First-principles data

tetragonal InAu (#123), [001] axis strained uniaxially by +1%; MACE-MPA-0 (machine-learned potential); frequency of the lowest Γ-point optical mode (negative values denote imaginary frequencies) 51.39 cm⁻¹
cubic perovskite potassium metaniobate, biaxially strained by +0.75% in the (001) plane; PBEsol; frequency of the lowest Γ-point optical mode (negative values denote imaginary frequencies) -234.1 cm⁻¹; relative permittivity εr (electronic contribution, averaged over directions) 6.583; static refractive index n(0) averaged over directions 2.566; double refraction (ne − no) -0.010 [experimental value: unstrained KNbO3 (Amm2): refractive index = 2.2 (single crystal, at 633 nm); unstrained KNbO3 (Pm-3m): electronic permittivity = 4.69; unstrained KNbO3 (orthorhombic, Amm2): size of the birefringence = 0.1323 (single crystal, at 1064 nm)]
tetragonal NbZrN2 (#123), biaxially strained by +2.4% in the (001) plane; PBE; frequency of the lowest Γ-point optical mode (negative values denote imaginary frequencies) 133.6 cm⁻¹
trigonal InBN2 (#156); r2SCAN; frequency of the lowest Γ-point optical mode (negative values denote imaginary frequencies) 120.6 cm⁻¹
hexagonal CdIrTh (#189); PBEsol; frequency of the lowest Γ-point optical mode (negative values denote imaginary frequencies) 67.57 cm⁻¹
tetragonal Al11W2Ti3 (#99); PET-MAD-S 1.6 (machine-learned potential); frequency of the lowest Γ-point optical mode (negative values denote imaginary frequencies) 67.88 cm⁻¹
cubic Mg2Pb (dimagnesium plumbide) (#225); r2SCAN; frequency of the lowest Γ-point optical mode (negative values denote imaginary frequencies) 174.6 cm⁻¹
rhombohedral B2Al5As5Sb2 (#160); PBEsol; frequency of the lowest Γ-point optical mode (negative values denote imaginary frequencies) 37.06 cm⁻¹
tetragonal lead titanium oxide (#99), biaxially strained by -3% in the (001) plane; PBEsol; frequency of the lowest Γ-point optical mode (negative values denote imaginary frequencies) 101.5 cm⁻¹; relative permittivity εr (electronic contribution, averaged over directions) 6.586; static refractive index n(0) averaged over directions 2.566; double refraction (ne − no) -0.078 [experimental value: unstrained PbTiO3 (P4mm): electronic permittivity = 6.25; unstrained PbTiO3 (tetragonal, P4mm): refractive index = 2.75 (at 589 nm)]
TiSi2O6 (C222), at 2 GPa; PBEsol; frequency of the lowest Γ-point optical mode (negative values denote imaginary frequencies) -83.70 cm⁻¹
Y2ScInN4 (P2/m); PET-OMat-S (machine-learned potential); frequency of the lowest Γ-point optical mode (negative values denote imaginary frequencies) 98.57 cm⁻¹
HfPtS2Se2 (Pm), +4.5% shear strain between [010] and [100]; PET-OMat-S+D3(BJ) (machine-learned potential); frequency of the lowest Γ-point optical mode (negative values denote imaginary frequencies) 62.80 cm⁻¹
tetragonal PbZrSr2O6 (#83); MACE-MPA-0 (machine-learned potential); frequency of the lowest Γ-point optical mode (negative values denote imaginary frequencies) -51.08 cm⁻¹
cubic perovskite potassium trifluoronickelate, biaxially strained by -0.75% in the (001) plane; MACE-MPA-0 (machine-learned potential) (remark: not the ground state); frequency of the lowest Γ-point optical mode (negative values denote imaginary frequencies) 133.6 cm⁻¹
orthorhombic ZrGeO4 (zirconium orthogermanate) (#65); PBEsol; frequency of the lowest Γ-point optical mode (negative values denote imaginary frequencies) 122.7 cm⁻¹; relative permittivity εr (electronic contribution, averaged over directions) 4.934
tetragonal Sn4PbS5 (#139); PET-MAD-S 1.6 (machine-learned potential); frequency of the lowest Γ-point optical mode (negative values denote imaginary frequencies) -99.76 cm⁻¹
rocksalt scandium monoarsenide, biaxially strained by +2% in the (001) plane; r2SCAN; frequency of the lowest Γ-point optical mode (negative values denote imaginary frequencies) 204.4 cm⁻¹
monoclinic Ge3Si3N8 (#5); PET-OMat-S (machine-learned potential); frequency of the lowest Γ-point optical mode (negative values denote imaginary frequencies) 180.8 cm⁻¹
tetragonal TiHfN2 (#123), biaxially strained by +2% in the (001) plane; PET-OMAD-S (machine-learned potential); frequency of the lowest Γ-point optical mode (negative values denote imaginary frequencies) 195.0 cm⁻¹
PtS2 (P-3m1); GFN1-xTB (tight binding); frequency of the lowest Γ-point optical mode (negative values denote imaginary frequencies) -246.7 cm⁻¹
trigonal Cd3SeTe2 (#156); Stillinger-Weber (force field); frequency of the lowest Γ-point optical mode (negative values denote imaginary frequencies) 46.62 cm⁻¹
WC-type molybdenum mononitride (#187), (0001)-plane biaxial strain: +2.4%, cell clamped out of plane; PBEsol; frequency of the lowest Γ-point optical mode (negative values denote imaginary frequencies) 443.9 cm⁻¹
tetragonal Sn2MgSr2O7 (#113); rigid-ion Morse (force field); frequency of the lowest Γ-point optical mode (negative values denote imaginary frequencies) -113.3 cm⁻¹
In4Ga3Sb7 (R3m); PET-OMat-S (machine-learned potential); frequency of the lowest Γ-point optical mode (negative values denote imaginary frequencies) 19.69 cm⁻¹